A (112̄0) slab of GaHPRb (P3m1, #156) (thickness t = 5.9 Å) was studied in r²SCAN, where its computed smallest direct gap equals 1.596 eV.
CuO₇Si₂Sr₂ (P4̄2₁m, #113) was studied in LDA+U, where its computed occupied-unoccupied gap equals 1.468 eV.
Within r²SCAN, Co₃PdTi₄ (R3̄m, #166) (remark: doubtful) is found to have a C44 of 60.91 GPa, a polycrystalline Poisson's ratio ν (Hill average) of 0.321, a longitudinal wave velocity of the polycrystalline aggregate of 5.861 km/s, a polycrystalline shear wave velocity of 3.011 km/s and a θ_D from elastic constants of 416.0 K.
Within MACE-MPA-0 (machine-learned potential), a (110) slab of TaZn₄Zr₅ (P4/mmm, #123) (thickness t = 7.1 Å) is found to have an E_surf of 1.62 J m-2.
Within GGA-PBEsol, a (110) slab of CoLaP₂Pd (P4/nmm, #129) (thickness t = 4.1 Å) is found to have a vacuum work function of 3.46 eV.
Within GGA-PBEsol, a neutral Ge vacancy (next to 2 Ge and 2 Si) in GeSi2 (Fmmm) (60-atom cell, Si-rich) is found to have a formation energy of 2.85 eV.
Within HSE06+D3(BJ), STe₂Zr (P2₁/m, #11) (remark: doubtful: it includes the strain energy of another functional's geometry) is found to have a formation energy referenced to the P21/m phases of ZrS₃ and ZrTe₃ of 32.75 meV atom⁻¹.
A (001) slab of Cu₃P₂Y (C2/m, #12) (thickness t = 6.3 Å) was studied in HSE (remark: doubtful: it includes the strain energy of another functional's geometry), where its E_surf equals 0.90 J m-2.
Hf₂MoPt (P4/mmm, #123) was studied in r²SCAN, where its unit cell dimension a equals 3.338 Å and its cell length c equals 6.473 Å.
Neutral interstitial O in BaLi₃Nb₄O₁₂ (Im3̄, #204) (relative to the pure elements, supercell of 40 atoms) was studied in HSE (remark: doubtful: it includes the strain energy of another functional's geometry), where its formation energy equals -1.51 eV.
Within r²SCAN, MgLa2N2 (I4/mmm) is found to have a unit cell dimension a of 3.765 Å, a cell length c of 13.77 Å, a density ρ of 5.621 g/cc, an average nearest-neighbor distance of 2.320 Å and a minimum distance between any two atoms of 2.223 Å.
A (112̄0)-oriented slab of CdInSbSe (~9 Å thick, indexed on the ordered crystal's axes, outermost Sb replaced by Bi) was studied in PBEsol+D3, where its ionization potential equals 4.83 eV.
F₅Rb₂Sb (Cmcm, #63) was studied in SevenNet-l3i5 (machine-learned potential) (remark: without LO-TO splitting), where its top zone-centre optical mode equals 523 cm-1.
Within GGA-PBEsol, HfPd₃Te₁₀V (P1, #1) is found to have an electronic density of states near the Fermi level (within about 0.4 eV) of 0.500 states/eV per atom, a degree of spin polarisation around E_F of 15.38 % and a maximum local spin moment of 0.870 Bohr magnetons.
Within HSE, a (100) slab of NbTa₇ (I4/mmm, #139) (thickness t = 9.3 Å) (remark: doubtful) is found to have an electronic density of states near the Fermi level (within about 0.2 eV) of 1.029 states/eV per atom.
Within r²SCAN, K4Si2As3P (Cm) is found to have a polycrystalline shear wave velocity of 2.169 km/s and a θ_D from elastic constants of 234.1 K.
Within PBEsol+DMFT, the neutral Fe vacancy (next to 4 Fe and 4 Ni) in Fe₂GaNi inverse Heusler alloy (32 atoms per supercell) is found to have a largest paramagnetic-state d-shell local moment at long times of 2.362 Bohr magnetons and a largest instantaneous d-shell magnetic moment of 2.631 Bohr magnetons.
AgAu₄Ga₃Sr₂ (C222, #21) was studied in r²SCAN, where its electronic density of states near the Fermi level (within about 0.4 eV) equals 0.400 states/eV per atom.
Within GGA-PBEsol, CoGe₂NiTiZr (Pm, #6) is found to have a heat of formation of -0.75 eV/atom.
TaPt2S2Se4 (Cm) was studied in r2SCAN+D3(BJ), where its computed energy gap equals 0.00 eV.
A neutral Hf vacancy in HfCo2Ga (Fm-3m) (32-atom cell) was studied in r²SCAN, where its avg. 1NN radial relaxation around the defect (+ outward, − inward) equals -0.098 Å and its largest displacement of a host atom equals 0.098 Å.
The (100) surface of MnRh5Cu2 (I4/mmm) (7.5 Å film) was studied in GGA-PBEsol, where its E_surf equals 2.56 J m-2.
O-site Se (site 2 of 2) in AlO₃Sc perovskite (Pnma, #62) (1 out of 24) was studied in r²SCAN (remark: doubtful: the cell isn't fully relaxed), where its energy of substitution equals 7.76 eV.
Measurements on CuFSeSr (P4/nmm) find a = 4.063, c = 8.842 Å (diffraction). Within HSE, CuFSeSr (P4/nmm, #129) is found to have a unit cell dimension a of 4.074 Å, a cell length c of 8.902 Å, a density ρ of 5.600 g/cc, an average nearest-neighbor distance of 2.509 Å and a minimum distance between any two atoms of 2.487 Å.
A (100) slab of FeMnS₃ (P2₁/m, #11) (thickness t = 11.1 Å) was studied in r²SCAN (remark: doubtful: the cell isn't fully relaxed), where its computed energy gap equals 0.00 eV.
Within r²SCAN, a (101) slab of Rb₄SSe (P4/mmm, #123) (thickness t = 4.5 Å) is found to have an ionization potential of 3.01 eV.
Within r²SCAN, a (101̄0) slab of InSb₂Ti₆ (P6̄2m, #189) (thickness t = 12.5 Å) is found to have an electronic density of states near the Fermi level (within about 0.2 eV) of 1.172 states/eV per atom.
La₂NiPt₃Si₄ (C222, #21) was studied in r²SCAN, where its electronic density of states near the Fermi level (within about 0.4 eV) equals 0.508 states/eV per atom.
Within BEEF-vdW, I-site Se in H₄I₂MgO₂ (C2/m, #12) (1 out of 6) (remark: doubtful: it includes the strain energy of another functional's geometry) is found to have an energy of substitution of 2.01 eV.
BaCd₆N₆Sr₂ (P3̄1m, #162) was studied in PET-MAD-S 1.6 (machine-learned potential), where its B_0 equals 93 GPa.
Within r2SCAN-L, Mn-site Cd in Heusler Co₂MnSi (doped with 25% cadmium) is found to have an electronic density of states near the Fermi level (within about 0.4 eV) of 0.373 states/eV per atom, a degree of spin polarisation around E_F of 67.89 %, a net magnetic moment of the simulation cell (spin only) of 15 Bohr magnetons and a maximum local spin moment of 2.878 Bohr magnetons.
Within MACE-MPA-0 (machine-learned potential), Te substituting for P (site 2 of 6) in Ga2B2P3Sb (P1) (1 in 12) is found to have an energy of substitution of 0.90 eV.